Calculated properties

| Crystal | Space group | Case | Theory | Remark | Result | measured |
|---|---|---|---|---|---|---|
| CsCoS2 | No. 71 | -2.25% biaxial strain in the (100) plane | r2SCAN | - | density of states within about 0.2 eV of the Fermi energy 0.376 states/eV per atom; spin polarisation in the vicinity of the Fermi level 51.99 %; maximum site-projected spin moment 2.453 μ_B; strain-induced change in total energy 2.837 meV/atom; average of the two in-plane principal stresses (tension taken as positive) -0.711 GPa | - |
| C3H9ClGe | No. 11 | on the lattice of C3H9ClSi | CAM-B3LYP | - | calculated E_g (direct) 9.795 eV | - |
| V2Mn3Al | No. 123 | - | BLYP | doubtful | net spin moment 0.38 μ_B/atom | - |
| MgCdSi2As4 | No. 42 | - | evGW@r²SCAN | - | calculated electronic band gap 0.64 eV | - |
| CaH2 | No. 225 | started as Pbcn | PBEsol | - | volume per atom 12.9 Å^3/atom | CaH2 (Pnma): volume = 12.25 Å³/atom (150 K, diffraction) |
| Rb3BiAs6Se12 | No. 147 | - | PBEsol | - | volume per atom 29.5 Å^3/atom | - |
| Cu2ZnGeTe4 | No. 5 | - | r2SCAN | - | volume per atom 27.2 Å^3/atom | - |
| SrNbNO2 | No. 46 | - | HSE06 | - | calculated electronic band gap 2.73 eV | SrNbNO2 (alloy, I4/mcm): band gap = 1.9 eV (optical absorption edge) |
| CuPO3 | No. 136 | - | MACE-MPA-0 (machine-learned potential) | - | lowest optical-branch frequency at the BZ center (negative for an imaginary mode) 28.33 cm-1 | - |
| BaSiP2O8 | C2/m | - | HSE06 | - | ΔH_f -2.79 eV atom⁻¹ | - |
| BaYCu2Ga2 | No. 164 | - | r2SCAN | - | length of lattice vector a 4.493 angstrom; c 7.834 angstrom; D_calc 5.974 g/cc; mean nearest-neighbour distance 2.816 angstrom; shortest Ba–X distance (X in the first shell) 3.577 angstrom; longest Ba bond length in the first coordination shell 3.917 angstrom | - |
| InGaSTe | No. 46 | at 1.5 GPa | PBE0 | - | volume per atom 26.1 Å^3/atom | - |
| Co7In | No. 225 | - | PBEsol | - | length of lattice vector a 7.162 angstrom; D_calc 9.536 g/cc; mean nearest-neighbour distance 2.532 angstrom; shortest In–X distance (X in the first shell) 2.532 angstrom; longest In bond length in the first coordination shell 2.532 angstrom | - |
| NaInHfF6 | No. 149 | +1% biaxial strain in the (10-10) plane | HSE06 | - | calculated electronic band gap 5.62 eV | - |
| Fe2AgS4 | No. 227 | - | PBEsol | not the ground state | volume per atom 16.1 Å^3/atom | - |
| YPt2Si | No. 194 | - | PET-OMat-S (machine-learned potential) | - | ΔH_f -1.06 eV atom⁻¹ | - |
| Ba2ZnWO6 | Fm-3m | - | PBEsol | - | effective mass of electrons 1.44 m_e | - |
| Al2SnSe | No. 122 | - | SevenNet-0 (machine-learned potential) | - | shear modulus (VRH average) 12.68 GPa; VRH Young's modulus 34.80 GPa; C11 57.39 GPa; C12 44.74 GPa; C13 37.39 GPa; C33 55.05 GPa | - |
| La2OsFeSi4 | Amm2 | - | PET-OMat-S (machine-learned potential) | - | volume per atom 18.7 Å^3/atom | - |
| V3Fe4 | No. 139 | -2% biaxial strain in the (001) plane | PBEsol | doubtful | ε_zz (z normal to the (001) plane) 1.825 % | - |
| epsilon-TeI4 | - | - | HSE06+D3 | - | volume per atom 44.8 Å^3/atom | - |
| Ca2LaYMg4Si4 | No. 12 | - | PBEsol | without LO-TO splitting | ω_max(Γ) 345 cm-1 | - |
| BaCaTi2O6 | No. 25 | +2.4% biaxial strain in the (100) plane | GW (G₀W₀@r²SCAN) | - | calculated electronic band gap 4.35 eV | - |
| SiGe5 | No. 11 | - | MACE-MPA-0 (machine-learned potential) | - | K_0 76 GPa | - |
| ε-Cu3Sn | No. 59 | - | PBEsol | - | volume per atom 13.9 Å^3/atom | volume = 14.05 Å³/atom (diffraction) |
| Zr3Ni4 | No. 139 | - | MACE-MPA-0 (machine-learned potential) | - | C44 47.92 GPa; Poisson's ratio (Voigt–Reuss–Hill average) 0.312; longitudinal acoustic velocity (polycrystalline average) 4.796 km/s; v_t (polycrystal) 2.507 km/s; elastic-constant Debye temperature T_D 332.2 K | - |
| BaCdAsF | No. 129 | - | evGW0@PBEsol | - | calculated E_g (direct) 1.632 eV | - |
| C28H16N2 | No. 15 | +1.2% shear strain between [010] and [001] | r²SCAN+D3(BJ)-ATM | doubtful | hole effective mass (harmonic mean over directions) 5.115 m_e | - |
| Ba2NbO4 | No. 139 | - | SevenNet-0 (machine-learned potential) | - | volume per atom 16.8 Å^3/atom | - |
| antifluorite Rb2O | - | at 0.5 GPa | MACE-MPA-0 (machine-learned potential) | - | volume per atom 26.1 Å^3/atom | Rb2O (Fm-3m) at ambient pressure: volume = 25.52 Å³/atom (diffraction) |
| MoFe2Pt3 | No. 123 | -0.8% biaxial strain in the (001) plane | MACE-MPA-0 (machine-learned potential) | - | volume per atom 14.4 Å^3/atom | - |
| VZrS2Se2 | No. 164 | - | rev-vdW-DF2 | - | volume per atom 21.2 Å^3/atom | - |